compound	space group	system	experiment	method	remark	result
RbK3Ag2Sb2	Pm	neutral K vacancy (site 3 of 3), 32-atom cell	-	r²SCAN+D3(BJ)	-	largest atomic spin magnetic moment 0.115 μB
hexagonal Gd2O2S(10-11) surface	P-3m1	8.9-Å-thick slab	bulk Gd2O2S (P-3m1): optical gap = 4.6 eV (roughly, at an unstated temperature)	r2SCAN	-	computed energy band gap 0.61 eV
Al5 Fe6 Mn1	-	film with its surfaces parallel to the (010) planes, film thickness ~12 Å, {110}-oriented with respect to the parent cubic axes, Ga in place of the outermost Al	-	PBEsol	-	mean nearest-neighbour distance 2.421 Å; vertical distance between the top and bottom atoms 10.53 Å; distance from a substituted site to the nearest host atom in the film 2.469 Å
Al2 As3 B3 Sb2	Imm2	-	-	PBEsol	-	lowest zone-center optical phonon frequency (negative if imaginary) 51.53 1/cm
ZrSe2	R-3m	-	-	r²SCAN+D3(BJ)	-	incompressibility 33 GPa
Cr2 Ta5 V1	I4/mmm	-	-	HSE06	-	computed energy band gap 0.00 eV
Ga1 K2 Li1 P2	Ibam	-	-	PET-OMAD-S (machine-learned potential)	-	ΔE_f -0.56 eV per atom
Mo2 S8 W1 Zr1	P3m1	-	-	mBEEF	-	near-Fermi-level density of states (DOS, window half-width ≈ 0.4 eV) 0.132 states/eV per atom
Mo10 Ta1	C2/m	-	-	EAM (force field)	-	Hill shear modulus 119.2 GPa; VRH Young's modulus 310.2 GPa; Poisson's ratio ν_H in the Hill approximation 0.301; longitudinal sound velocity v_l (polycrystalline) 6.199 km s⁻¹; aggregate shear-wave velocity V_S 3.307 km s⁻¹; elastic-constant Debye temperature T_D 438.4 K
Ca1 I1 Te1 Tl1	-	Se-on-I substitution (Se_I) in a sheet, 1-in-9 replacement	-	r2SCAN	doubtful	EA 5.77 eV
Nb2GaC MAX phase	-	Au-on-Nb substitution (Au_Nb), 25% Au substitution	-	vdW-DF3-opt1	-	near-Fermi-level density of states (DOS, window half-width ≈ 0.4 eV) 0.457 states/eV per atom
As4 Mo1 V1	Cm	-	-	HSE06	-	near-Fermi-level density of states (DOS, window half-width ≈ 0.4 eV) 0.311 states/eV per atom
B2 Ba2 Pt7 Sr1	C2/m	neutral interstitial B (B_i), supercell of 36 atoms	-	r²SCAN+rVV10	-	near-Fermi-level density of states (DOS, window half-width ≈ 0.4 eV) 0.272 states/eV per atom
CaMgNi2In4	Amm2	-	-	BEEF-vdW	-	near-Fermi-level density of states (DOS, window half-width ≈ 0.4 eV) 0.437 states/eV per atom
Ni4 Pd1 Pt2	R3m	-	-	PBEsol	-	total magnetic moment per atom 0.52 μB/atom
SnWMoS6	Cm	-	-	rVV10	-	ΔE_f -0.59 eV per atom